DFT results

compound & space group & functional & formation energy [eV atom⁻¹] & measured \\
\hline
NbTe2 & R-3c & rev-vdW-DF2 & -0.42 & - \\
LaYCo & Immm & DFT (r2SCAN) & -0.01 & - \\
cubic perovskite strontium chromite & Pm$\bar{3}$m & DFT (r2SCAN) & -2.68 & - \\
Na$_{3}$LiPt$_{4}$As$_{4}$S$_{8}$ & P1 & rev-vdW-DF2 & -0.65 & - \\
MnAs$_{2}$ & Pnnm & DFT (r2SCAN) & -0.28 & - \\
ordered InAs$_{0.5}$P$_{0.5}$ & I$\bar{4}$2d & hybrid DFT (HSE06) & -0.34 & - \\
Dy$_{6}$OsO$_{12}$ & R$\bar{3}$ & r2SCAN+rVV10 & -3.42 & - \\
Ba$_{3}$Nb$_{6}$Si$_{4}$O$_{26}$ & P31m & DFT (r2SCAN) & -3.11 & - \\
ordered GaSb$_{0.125}$As$_{0.875}$ & R3m & DFT (r2SCAN) & -0.41 & - \\
ordered RuAs$_{0.5}$P$_{0.5}$ & P2$_{1}$/m & r2SCAN+rVV10 & -0.47 & - \\
PdAuBi & P6$_{3}$/mmc & r2SCAN+rVV10 & -0.07 & - \\
PaSiSe & I4/mmm & DFT (r2SCAN) & -1.11 & - \\
LiRuAl2 & Fm-3m & DFT-PBEsol & -0.47 & - \\
ordered Ba$_{0.1}$Ca$_{0.9}$Ir$_{2}$ & R$\bar{3}$m & DFT (r2SCAN) & -0.49 & - \\
cerium brannerite (CeTi$_{2}$O$_{6}$) & - & r2SCAN+rVV10 & -3.50 & formation enthalpy -2949 kJ/mol (298 K, oxide melt drop solution calorimetry) \\
HfP2S7 & P6222 & hybrid DFT (HSE06) & -0.70 & - \\
HfZnAsN & R-3m & DFT (r2SCAN) & -1.00 & - \\
RbSi3BP4 & P21/m & vdW-DF-cx & -0.30 & - \\
ordered HfSe$_{1.75}$S$_{0.25}$ & P3m1 & r2SCAN+rVV10 & -1.58 & - \\
Y$_{5}$Bi$_{18}$IrO$_{36}$ & P$\bar{3}$ & DFT (r2SCAN) & -1.74 & - \\
Sr$_{2}$MgHgP$_{2}$F$_{2}$ & P$\bar{4}$m2 & r2SCAN+rVV10 & -2.12 & - \\
PbMgTeO$_{6}$ & P321 & DFT (r2SCAN) & -1.52 & - \\
YbAl$_{2}$O$_{4}$ & P2$_{1}$ & hybrid DFT (HSE06) & -3.11 & - \\
Sr$_{2}$Ag$_{3}$AsO$_{6}$ & C2/m & hybrid DFT (HSE06) & -1.42 & - \\